{"compound": "B2 LaIn", "method": "r2SCAN", "ρ_calc [g/cm^3]": 6.80, "energy above the lowest-energy combination of other phases [meV/atom]": 18, "cohesive energy [eV per atom]": 3.81, "electronic density of states at the Fermi level N(E_F) [per eV per atom]": 0.42}
{"compound": "Ag2 Ge1 Hg1 Se4", "space_group": "I4̄", "method": "a fit to the RPA's screening (on r²SCAN's bands)", "inverse screening length μ [Å⁻¹]": 1.17}
{"compound": "Al2 Te3", "space_group": "Cc", "method": "r²SCAN+rVV10", "cell volume per atom [Å³/atom]": 31.7}
{"compound": "Ag1 Cd1 Cu1 Ge1 Se4", "space_group": "I4̄", "method": "HSE06+D3", "theoretical min. direct gap [eV]": 0.95, "theoretical band gap in the presence of spin-orbit coupling [eV]": 0.86, "ρ_calc [g/cm^3]": 5.87, "energy above the lowest-energy combination of other phases [meV/atom]": 12}
{"compound": "Ge2 La1 Mn2(001) surface", "space_group": "I4/mmm", "method": "r2SCAN", "vacuum work function [eV]": 2.57}
{"compound": "cubic Cs₂TiI₆", "system": "temperature: 600, doping: 21", "method": "r2SCAN", "Fermi surface complexity factor at an electron concentration of 10²¹ cm⁻³ and 600 K": 0.6, "n-type power factor anisotropy at 600 K (best-axis peak over worst-axis value at the same doping)": 1.0, "p-type Fermi surface complexity factor N_v*K* (10²¹ cm⁻³, 600 K)": 3.1, "p-type power factor anisotropy at 600 K (best-axis peak over worst-axis value at the same doping)": 1.0}
{"compound": "Au1 In1 Mg1(303̄2) surface", "space_group": "P6̄2m", "method": "r2SCAN", "vacuum work function [eV]": 3.96}
{"compound": "Ag1 La3 Se7 Sn1", "space_group": "P6₃", "method": "strained cells' levels (r²SCAN, without spin-orbit coupling)", "conduction-band deformation potential [eV]": 1.6}
{"compound": "PdIn2", "space_group": "Fm-3m", "system": "(211) surface", "method": "r2SCAN", "surface formation energy [J m-2]": 0.94}
{"compound": "Co1 Nb1 Si1(012) surface", "space_group": "Pnma", "system": "spin polarization neglected", "method": "r2SCAN", "surface formation energy [J m-2]": 2.92}
{"compound": "hashemite (BaCrO₄)", "method": "r2SCAN", "ΔH_f [eV per atom]": -2.58, "measured": "formation enthalpy = -1428 kJ/mol (298 K)"}
{"compound": "Mg2 O7 Rb2 Si2(101̄1) surface", "space_group": "P3̄1m", "method": "r2SCAN", "surface formation energy [J m-2]": 0.62}
{"compound": "Mg2VO3", "space_group": "P-3m1", "method": "r2SCAN", "cutoff MFP giving half of the total lattice thermal conductivity at 300 K by the BTE with the r2SCAN meta-GGA [nm]": 26.6, "proportion of heat-carrying phonon scattering due to four-phonon interactions in an r2SCAN BTE calculation at 300 K [%]": 7.0}
{"compound": "Sr2GeS4", "space_group": "Ama2", "method": "HSE06", "theoretical min. direct gap [eV]": 3.77}
{"compound": "HfTa3C4", "space_group": "Cmmm", "method": "r2SCAN", "modulus of elasticity in shear [GPa]": 228, "Young's modulus [GPa]": 551}
{"compound": "BiU2N2", "space_group": "I4/mmm", "method": "r2SCAN", "net spin moment [μB/atom]": 0.61}
{"compound": "K3HfS3", "space_group": "C2/m", "method": "r²SCAN+rVV10", "ρ_calc [g/cm^3]": 3.13, "energy above the lowest-energy combination of other phases [meV/atom]": 62, "cohesive energy [eV per atom]": 4.17}
{"compound": "Na3BaGe3", "space_group": "P63/m", "method": "r²SCAN, harmonic", "r2SCAN-calculated lowest optical vibrational frequency at Γ (minus sign for imaginary modes) [cm⁻¹]": 47, "r2SCAN wavenumber of the highest optical mode at Γ excluding the non-analytical term [cm⁻¹]": 227, "lowest cell-doubling phonon frequency (r2SCAN, negative if imaginary) [cm⁻¹]": 18, "phonon ω_min (r2SCAN, negative if imaginary, else 0) [cm⁻¹]": 0, "phonon cutoff frequency from r2SCAN [cm⁻¹]": 227, "mode-averaged phonon frequency ω_avg from the r2SCAN meta-GGA [cm⁻¹]": 124}
{"compound": "olivine-type MgAl₂S₄", "method": "DD-r²SCANH", "theoretical electronic band gap [eV]": 4.77, "measured": "band gap = 4.14 eV (single crystal, 300 K, optical energy gap)"}
{"compound": "Sc3 Th5", "space_group": "Cmmm", "system": "spin-orbit: if heavy", "method": "the bands' velocities (r²SCAN, with PBEsol's spin-orbit correction)", "r2SCAN plasma energy including any spin-orbit correction [eV]": 3.07}
{"compound": "Co3 Nb2 Si1", "space_group": "P6₃/mmc", "method": "r2SCAN", "lowest principal value of ρ_e-ph at 300 K from r2SCAN with any correction for spin-orbit interaction [μΩ·cm]": 109.40}
{"compound": "CdBeS2", "space_group": "I-42d", "method": "Boltzmann equation in r²SCAN", "fraction of the phonon thermal conductivity carried by interband tunneling at 300 K (r2SCAN BTE) [%]": 1.48, "lattice thermal conductivity anisotropy ratio κ_max/κ_min at 300 K (BTE, r2SCAN)": 1.34, "smallest principal value of the lattice thermal conductivity tensor at 300 K from the Boltzmann transport equation with r²SCAN [W/mK]": 7.29, "mean phonon Γ/ω at 300 K (r2SCAN BTE) [%]": 1.20, "orientation-averaged phonon thermal conductivity at 300 K from r²SCAN Boltzmann transport calculations [W/mK]": 8.93}
{"compound": "Li1 S3 Sr1 Y1", "space_group": "C2/m", "method": "r2SCAN", "net spin moment [μB/atom]": 0.00}
{"compound": "Mg1 O3 Sn1", "space_group": "R3c", "system": "temperature: 300", "method": "Boltzmann equation in the hybrid HSE06", "average lattice thermal conductivity at 300 K from the Boltzmann transport equation (HSE06) [W/mK]": 16.91, "lattice contribution to the thermal conductivity at 300 K, minimized over direction (Boltzmann equation, HSE06 hybrid functional) [W/mK]": 15.71, "anisotropy factor κ_lat(max)/κ_lat(min) at T = 300 K from the BTE with the HSE06 hybrid functional": 1.23, "average phonon linewidth as a percentage of frequency at 300 K from a BTE calculation at the HSE06 level [%]": 1.07, "fractional contribution of the wave-like channel to κ_ph at T = 300 K (BTE, HSE06 force constants) [%]": 1.60, "measured": "Mg1 O3 Sn1 (phase not stated): thermal conductivity = 0.0761 W/(cm K) (317.3 K, bulk density 5.18 g/cm3, water absorption 0.26%)"}